Calculated properties

At the HSE06 level, ordered Mg0.75Hg0.25Se0.5Te0.5 in P3m1 shows a theoretical smallest direct gap of 1.440 eV and a reciprocal of the direction-averaged inverse hole effective mass of 0.291 m_e. At the HSE06 level, SrSF6 in C2 shows a theoretical smallest direct gap of 6.340 eV. At the HSE06 level, ordered Sc0.25Al0.75N in Amm2 (at 20 GPa) shows a theoretical smallest direct gap of 4.544 eV. According to r²SCAN+rVV10, ordered Rb0.5K1.5Se in P-4m2 has a theoretical smallest direct gap of 2.327 eV. According to HSE06, Cu2ZnIn2Se3S2 in Cm has a theoretical smallest direct gap of 1.095 eV and a reciprocal of the direction-averaged inverse hole effective mass of 0.377 m_e. According to PBEsol, AgTlSe in Pnma (-2.4% biaxial strain in the (010) plane) has a theoretical smallest direct gap of 0.473 eV. At the revM06 level, SrSiN2 in I-42d shows a theoretical smallest direct gap of 6.456 eV. Experiment gives SrSiN2 (P21/c) a band gap of 4.2 eV (powder, diffuse reflectance). At the HSE06 level, CuYTe2 in R3m shows a theoretical smallest direct gap of 1.451 eV and a reciprocal of the direction-averaged inverse hole effective mass of 0.349 m_e.